First-principles data

crystal, symmetry, case, functional, remark, result, experiment
D024 HfPd₃, -, -, PET-OMat-S (machine-learned potential), -, volume 16.1 Å³/atom, volume = 15.57 Å³/atom (diffraction)
Pb₂InSbO₆, P4/mmm, -, PBEsol+U, -, calculated smallest direct gap 1.462 eV, -
ZrTaTi₂Si₄, Pmmm, P = 8 GPa, DFT (PBEsol), -, volume 14.6 Å³/atom, -
kesterite Cu2ZnSnSe4, I-4, +1.5% biaxial strain in the (001) plane, DFT (PBEsol), -, strain normal to the (001) plane -1.924 %, -
IrPtSi2, P21/m, -3.6% biaxial strain in the (001) plane, PET-OMat-S (machine-learned potential), -, volume 14.4 Å³/atom, -
TaNbCN, P6̄m2, -, DFT (PBE), -, density of states within about 0.2 eV of the Fermi level 0.490 states/eV per atom, -
BaMo₆S₈, R3̄, -1.5% biaxial strain parallel to (0001), DFT (PBEsol), -, volume 18.4 Å³/atom, "unstrained BaMo6S8 (R-3): volume = 19.54 Å³/atom (177 K, diffraction)"
Pt₃PdGe₂Si₂, Pm, P = 4 GPa, PET-OMat-S (machine-learned potential), -, volume 15.7 Å³/atom, -
TaMoC₂, P4/mmm, -, DFT (PBE), -, formation energy -0.27 eV/atom, -
Ba₂RuTaO₆, Fm3̄m, -, DFT (PBE), -, net magnetic moment 0.10 μB/atom, -
ordered Sn₀.₂Ge₀.₈Se₀.₂Te₀.₈, Cm, +2% biaxial strain parallel to (010), HSE06@PBE, -, calculated smallest direct gap 0.797 eV, -
HfSi₄C₅, I4̄, -, SevenNet-l3i5 (machine-learned potential), -, elastic constant C44 124.0 GPa; Poisson's ratio (Hill average) 0.295; longitudinal speed of sound in a polycrystal 7.788 km/s; transverse speed of sound in a polycrystal 4.200 km/s; elastic Debye temperature 622.3 K, -
BaCdPF, P4/nmm, -, WC, -, formation energy -2.01 eV/atom, -
K2VNbO6, P4/mmm, -, DFT (PBEsol), -, density 4.488 g/cm³; mean distance to the nearest neighbour 2.070 Å; lattice constant a 3.900 Å; lattice constant c 7.734 Å; mean distance from the V site to its 6 nearest neighbours 1.920 Å, -
ZrMoPCl, Pmm2, -, DFT (r2SCAN), -, calculated band gap 0.00 eV, -
Li₂Co₃SbO₈, R3̄m, -, DFT (PBE), -, volume 10.1 Å³/atom, -
GaAlPSb, Pmm2, -, DFT (PBEsol), -, longest distance from Sb to its first shell of neighbours 2.611 Å, -
ordered In₀.₅Al₀.₅Sb, P4̄m2, -1% biaxial strain parallel to (110), revTPSS, doubtful, mean electron effective mass 0.06 m_e, -
ordered Sn₀.₅Ge₀.₂₅Si₀.₂₅, Pmm2, +2% biaxial strain parallel to (001), DFT (PBE), doubtful, density of states within about 0.2 eV of the Fermi level 0.061 states/eV per atom, -
CsCl-type CsBr, -, in the CsCl lattice, hybrid DFT (HSE06), -, calculated band gap 5.96 eV, "unstrained CsBr (CsCl type, Pm-3m): band gap = 7.3 eV (mostly low-temperature values)"
YSc₂N₃, P3̄m1, -, DFT (PBEsol), -, volume 12.2 Å³/atom, -
K₃Mo₂O₇Cl, P6₃/mmc, -, HSE03, -, calculated band gap 4.37 eV, -
SnGe₄Si₇, Cm, +0.75% [010] uniaxial strain, mBJ, doubtful, mean electron effective mass 0.31 m_e, -
MoReTe₄, P6̄m2, -, rVV10, doubtful, density of states within about 0.2 eV of the Fermi level 0.589 states/eV per atom; largest spin moment on one atom 0.429 μB, -
NaLaPb₂O₆, I4̄2m, -, DFT (PBEsol), -, density 7.742 g/cm³; mean distance to the nearest neighbour 2.235 Å; lattice constant a 5.792 Å; lattice constant c 8.596 Å; mean distance from the Pb site to its 6 nearest neighbours 2.156 Å, -
Pb₂HgTe₃, Imm2, -, PET-OMat-S (machine-learned potential), without LO-TO splitting, highest zone-center phonon frequency 122 cm-1, -
NaSrHg₂, Fm3̄m, -, PET-OMAD-S (machine-learned potential), -, lowest optical phonon at the zone centre (negative if imaginary) 44.74 cm⁻¹, -
SrSnO₃, Pm3̄m, P = 20 GPa, rev-vdW-DF2, -, mean electron effective mass 0.24 m_e, -
18H-SiC, -, -2% biaxial strain parallel to (112̄0), PET-MAD-S 1.6 (machine-learned potential), -, "energy relative to the unstrained cell 13.36 meV/atom; mean in-plane stress, positive in tension -10.60 GPa", -
CsSbP₂O₈, P3̄, -0.8% [0001] uniaxial strain, optB88-vdW, -, volume 15.7 Å³/atom, "unstrained CsSbP2O8 (P-3): volume = 15.50 Å³/atom (293 K, diffraction)"
MnPdPtCo, P4mm, -, DFT (PBE), -, density of states within about 0.2 eV of the Fermi level 1.307 states/eV per atom; mean Fermi velocity 2.434 10⁵ m/s; spin polarisation near the Fermi level -14.64 %; largest spin moment on one atom 3.260 μB, -
ordered SnS₀.₅Se₁.₅, P3m1, in the Mo₂SSe₃ lattice, DFT (PBE), -, calculated band gap 0.00 eV, -